First-principles data

MACE-MPA-0 (machine-learned potential) gives FeCoPt$_{2}$B$_{4}$ (iron cobalt platinum boride) (Pm) (remark: doubtful: it relaxed to a cell whose proportions differ from the given one's by over 8%) a volume per atom of 9.8 Å^3/atom.
PET-OMat-S (machine-learned potential) gives Mn3PtCo2Sb3 (P3m1) a volume per atom of 17.6 Å^3/atom.
In the lab, La3Sn (Pm-3m) shows a volume of 33.65 Å³/atom (diffraction). DFT-r2SCAN predicts that intermetallic La$_{3}$Sn (Pm$\bar{3}$m) has a volume per atom of 32.1 Å^3/atom.
In the lab, unstrained SrSnO3 (Pnma) shows a volume of 13.13 Å³/atom (diffraction). DFT-PBE gives SrSnO$_{3}$ (strontium stannate) (P4/mbm) (biaxial ε$_{∥}$ = -0.8%, (001) plane) a volume per atom of 13.7 Å^3/atom.
DFT-PBEsol gives ordered Si$_{0.25}$Ge$_{0.75}$ (P$\bar{4}$m2) (biaxial ε$_{∥}$ = -3%, (001) plane) a volume per atom of 21.2 Å^3/atom.
PET-OMat-S (machine-learned potential) predicts that intermetallic MoAg (P4/mmm) (biaxial ε$_{∥}$ = +2.4%, (001) plane) has a volume per atom of 16.7 Å^3/atom.
rigid-ion Morse (force field) predicts that BaSc2Si2O8 (P-3c1) (remark: doubtful: it relaxed to a cell whose proportions differ from the given one's by over 8%) has a volume per atom of 17.0 Å^3/atom.
MACE-MPA-0 (machine-learned potential) predicts that Fe$_{3}$Li$_{2}$TeO$_{8}$ (P6$_{3}$mc) (biaxial ε$_{∥}$ = +1.5%, (0001) plane) has a volume per atom of 11.4 Å^3/atom.
Measurements on unstrained TiO2 (P42/mnm) find a volume of 10.41 Å³/atom (diffraction). GFN1-xTB (tight binding) gives rutile titanium dioxide (+1% uniaxial strain parallel to [001]) a volume per atom of 9.3 Å^3/atom.
MACE-MPA-0 (machine-learned potential) predicts that YLuO$_{3}$ (yttrium lutetium oxide) (P6$_{3}$/mmc) (-3.6% uniaxial strain parallel to [0001]) has a volume per atom of 14.5 Å^3/atom.
PET-OMat-S (machine-learned potential) gives RbMnTe2 (I-4m2) (+2% biaxial strain in the (100) plane) a volume per atom of 36.0 Å^3/atom.
PET-OMAD-S (machine-learned potential) predicts that Pd$_{2}$PtCo$_{3}$O$_{6}$ (palladium platinum cobalt oxide) (C2/m) (under an applied pressure of 5 GPa) has a volume per atom of 9.8 Å^3/atom.
DFT-PBE predicts that Nb$_{2}$Si (niobium silicide) (Fm$\bar{3}$m) has a volume per atom of 18.5 Å^3/atom.
GFN1-xTB (tight binding) gives ordered AlP$_{0.5}$As$_{0.5}$ (P3m1) (under an applied pressure of 1 GPa) a volume per atom of 21.2 Å^3/atom.
DFT-r2SCAN predicts that PtCrO$_{2}$ (platinum chromium oxide) (C2/m) has a volume per atom of 11.2 Å^3/atom.
In the lab, Cd2SnO4 (Pbam) shows a volume of 12.51 Å³/atom (diffraction). DFT-PBE gives inverse spinel cadmium stannate (Imma) a volume per atom of 14.7 Å^3/atom.